DFT results

compound & space group & case & method & remark & result & observed \\
\hline
Be2SnZn2Te5 & Imm2 & - & r²SCAN & without LO-TO splitting & highest phonon wavenumber at q = 0 (without LO–TO splitting) 477 cm^-1 & - \\
B1 GaN & - & - & PET-OMat-S+D3(BJ) (machine-learned potential) & without LO-TO splitting & highest phonon wavenumber at q = 0 (without LO–TO splitting) 238 cm^-1 & GaN (F-43m): highest zone-centre phonon = 552 cm⁻¹ \\
Sn & Pm-3n & - & GGA-PBEsol & - & softest optical mode frequency at q = 0 (negative if unstable) -36.90 cm^-1 & - \\
Ti2Cd & P63/mmc & - & optB86b-vdW+SOC & - & density of states within about 0.2 eV of the Fermi energy 1.250 states/eV per atom; maximum spin magnetic moment on a single atom 0.810 Bohr magnetons; largest absolute orbital contribution to an atom's magnetic moment 0.016 Bohr magnetons & - \\
BaHfBi2 & R-3m & +2% (0001) biaxial strain, out-of-plane dimension fixed & HSE & - & softest optical mode frequency at q = 0 (negative if unstable) 64.92 cm^-1 & - \\
Ti2RuB2 & P4/mbm & - & GGA-PBEsol & doubtful & 300 K lattice-scattering resistivity in the basal plane 40.42 μΩ-cm; phonon-limited electrical resistivity ρ_c at 300 K 15.57 μΩ-cm; EPC constant λ 0.142; electron mean free path (EMFP) at 300 K 20.61 nm & - \\
Cr2CoAl3 & P4/mmm & - & WC & not the ground state & total magnetic moment per atom 0.8 μ_B/atom & - \\
KFePb2O6 & R3 & - & HSE & not the ground state; doubtful: it relaxed to a cell whose proportions differ from the given one's by over 8% & theoretical energy gap 1.7 eV & - \\
MnIr3 & Pm-3m & - & rMS-RPBEl & - & total magnetic moment per atom 0.5 μ_B/atom & - \\
CdPbTeO6 & P312 & - & MS0 & - & m_h* (harmonic average over directions) 1.317 m_0 & - \\
La3AgN3 & P4/mmm & - & GGA-PBEsol & - & average volume per atom 18 Å³/atom & - \\
NbRuSi & P-6m2 & - & HSE & - & density of states within about 0.2 eV of the Fermi energy 0.373 states/eV per atom; ⟨v_F⟩ 7.183 10⁵ m/s & - \\
Na2YSbS4 & P2/m & - & r²SCAN & - & average nearest-neighbor distance at the 6-coordinate S site 2.836 Å & - \\
AgHg2GaTe4 & I-42m & - & r²SCAN & - & formation energy -0.3 eV atom⁻¹ & - \\
K2LaTlI6 & R3 & - & HSE & - & theoretical min. direct gap 4.058 eV & - \\
Ca3SnS4 & Pmmm & at the lattice parameters of Ca3GeS4 & mBJ & - & theoretical min. direct gap 0.659 eV & - \\